Simulation summary

GW (G0W0 from PBE) predicts that AlBN2 [Pmma] has a calculated smallest direct gap of 4.070 eV.

GW (G0W0 from PBE) gives NaInS2 [R-3m] (+3% biaxial strain in the (0001) plane) a calculated smallest direct gap of 2.901 eV.

DFT (PBEsol) gives thortveitite (scandium disilicate) (+2% biaxial strain in the (001) plane, other dimensions held) a calculated smallest direct gap of 4.387 eV.

HSE06 hybrid DFT gives cuprite (copper(I) oxide) (+3% uniaxial strain along [110]) a calculated smallest direct gap of 2.019 eV. Experimentally, unstrained Cu2O (Pn-3m) has a band gap of 2.1 eV (direct).

TPSS gives Ga2Al2Sb3P [P3m1] (remark: doubtful: the gap is so narrow that the bands may be crossed or inverted) a calculated smallest direct gap of 0.133 eV.

DFT (PBEsol) gives 4H-ZnS [P63mc] (started as P63mc (form 2)) a calculated smallest direct gap of 2.123 eV. Experiment gives it a band gap of 3.85 eV (4H).

PBE+D3(BJ) gives Bi4S3Te3 [R3m] (+2% uniaxial strain along [1-100], other dimensions held) a calculated smallest direct gap of 0.301 eV. As measured, unstrained Bi2Te1.5S1.5 (alloy, R-3m) has a band gap of 0.2 eV (ARPES at 10-80 K).

B3LYP gives 4H diamond (carbon) a calculated smallest direct gap of 7.156 eV. In the lab, C (diamond, Fd-3m) shows a smallest direct gap of 7.4 eV (298 K).

HSE06 hybrid DFT gives Ge2BiSbSe5 [R3m] (+1% biaxial strain in the (0001) plane) (remark: doubtful: the gap is so narrow that the bands may be crossed or inverted) a calculated smallest direct gap of 0.180 eV.

DFT (PBEsol) predicts that YH2F [P4/mmm] (at 1.5 GPa) has a calculated smallest direct gap of 2.275 eV.

rSCAN predicts that SnTiPb2O6 [I4mm] (+1.6% biaxial strain in the (001) plane, other dimensions held) has a calculated smallest direct gap of 2.948 eV.

HSE03+SOC predicts that zincblende SiGe [F-43m] has a calculated smallest direct gap of 2.366 eV.

GFN1-xTB (tight binding) predicts that SnSi4C5 [I-4m2] (-1.5% biaxial strain in the (001) plane) has a calculated smallest direct gap of 2.206 eV.

HSE06@PBE gives Zn4Cd2S3Te3 [Cm] a calculated smallest direct gap of 1.297 eV.

HSE06@PBE gives SnSiSe2F2 [Pmn21] a calculated smallest direct gap of 2.151 eV.

GW (G0W0 from PBE) predicts that Al3GaB2N6 [P3m1] has a calculated smallest direct gap of 4.921 eV.

r2SCAN meta-GGA predicts that AlSc5N6 [C2/m] has a calculated smallest direct gap of 0.815 eV.

HSE06@PBE gives PtSnZrSe6 [R3] (+1.6% biaxial strain in the (0001) plane) a calculated smallest direct gap of 1.381 eV.

DFT-LDA gives Ge3Si [Pmn21] a calculated smallest direct gap of 0.243 eV.

HSE06@PBE gives MgZnO2 [Pmn21] (-2% biaxial strain in the (001) plane) a calculated smallest direct gap of 3.645 eV. Measurements on MgZnO2 (alloy, P63mc) find a band gap of 4.5 eV (film).

r2SCAN meta-GGA predicts that SnZrSrBaO6 [F-43m] has a calculated smallest direct gap of 5.067 eV.

GW (G0W0 from PBE) gives Ge4SSe3 [Pm] a calculated smallest direct gap of 1.322 eV.

PW91 predicts that MgSc2Se4 (magnesium scandium selenide) [Fd-3m] (on the lattice of MgY2Se4) has a calculated smallest direct gap of 1.203 eV. Measurements on MgSc2Se4 (Fd-3m) find an optical gap of 2.3 eV (a weak edge, below a stronger one near 2.8 eV, at 295 K, from a Tauc plot of absorption, on a powder).

DFT (PBEsol) gives RbSbO2 [C2/c] (on the lattice of CsSbO2) a calculated smallest direct gap of 2.233 eV.